Calculated properties

At the r²SCAN level, BaSbF6 (space group C2/m) shows a maximum sphere-projected spin moment of 0.17 μ_B. At the r²SCAN level, tetragonal Zr2VZn (space group #123) shows a maximum sphere-projected spin moment of 2.39 μ_B. At the r²SCAN+U level, InCrF4 (space group C2/c) shows a maximum sphere-projected spin moment of 2.39 μ_B, a splitting between spin-up and spin-down bands averaged over the top 1 eV of filled states of 0.045 eV, an average spin splitting within 1 eV above the conduction band minimum of 0.039 eV and an energy of the most stable non-altermagnetic spin configuration with respect to the most stable altermagnetic one of -0.1 meV per magnetic atom. At the r²SCAN+U level, SrMoO3 (space group Ibam) shows a maximum sphere-projected spin moment of 1.02 μ_B and an energy of the most stable non-altermagnetic spin configuration with respect to the most stable altermagnetic one of -83 meV per magnetic atom. According to r²SCAN+U+rVV10, orthorhombic Na2MnBr2Cl2 (space group #65) has a maximum sphere-projected spin moment of 4.51 μ_B. At the r²SCAN level, hexagonal CrNiGe (space group #189) shows a maximum sphere-projected spin moment of 3.21 μ_B. According to r²SCAN+U, monoclinic CaV2O4 (space group #11) has a maximum sphere-projected spin moment of 1.48 μ_B and an energy of the most stable non-altermagnetic spin configuration with respect to the most stable altermagnetic one of -13 meV per magnetic atom. Experiment gives CaV2O4 (antiferromagnetic low-temperature phase, P21/c) an ordered moment of 1.06 μB (for V, neutron powder diffraction). At the r²SCAN+U+rVV10 level, triclinic K3Co2Cl8 (space group #2) shows a maximum sphere-projected spin moment of 2.71 μ_B. At the r²SCAN+rVV10 level, Pt2VSe3 (space group P21/m) shows a maximum sphere-projected spin moment of 0.90 μ_B. At the r²SCAN level, tetragonal Fe2Ir9Zn (space group #123) shows a maximum sphere-projected spin moment of 3.19 μ_B. At the r²SCAN+U level, monoclinic Cu5F8 (space group #12) shows a maximum sphere-projected spin moment of 0.78 μ_B. At the r²SCAN level, Ca2YRuO6 (space group Pc) shows a maximum sphere-projected spin moment of 1.60 μ_B and an energy of the most stable non-altermagnetic spin configuration with respect to the most stable altermagnetic one of -0.6 meV per magnetic atom.